formula	space group	theory	result	lab value
orthorhombic Hf2ZrAs	Cmcm	r2SCAN	plasma frequency 3.25 eV; rms Fermi velocity 3.79 ×10⁵ m/s; resistivity times mean free path 19.1 ×10⁻¹⁶ Ω m²; lowest plasma frequency 2.07 eV; highest plasma frequency 4.59 eV; resistivity times mean free path along best axis 9.84 ×10⁻¹⁶ Ω m²	-
rhombohedral FeScF6	R-3	r2SCAN+U	shear modulus 29.7 GPa; Young's modulus 55.3 GPa; Poisson ratio -0.07; density 3.18 g/cm³; hydrostatic bulk modulus 11.1 GPa; universal anisotropy index 4.5	-
cubic CaAgP	F-43m	r2SCAN	volume 22 Å³/atom	CaAgP (P-62m): volume 19.93 Å³/atom (diffraction)
KLiSO4	P63	r2SCAN + SOC	valence spin splitting 12 meV; conduction spin splitting 0.00 meV	-
YPd4GaAl2	R-3m	r2SCAN	volume 17 Å³/atom	-
rhombohedral Y4PtZn2Al	R-3m	r2SCAN	nearest neighbours (Y–Pt) 2.94 Å; nearest neighbours (Y–Zn) 2.99 Å; nearest neighbours (Y–Al) 3.12 Å	-
tetragonal Mn2Co2Ir2AlSi	P-4m2	r2SCAN	unscreened plasma energy of free electrons 3.28 eV; lowest plasmon 20.07 eV; sunlight absorbed by an opaque piece 53 %; daylight through a 10 nm film 26 %; width of hyperbolic range 0.00 eV; mean interband ε2 from 800 to 2500 nm 18	-
orthorhombic Ba5Bi3O11	Amm2	r2SCAN	nearest neighbours (Bi–O) 2.08 Å; nearest neighbours (Ba–O) 2.41 Å	-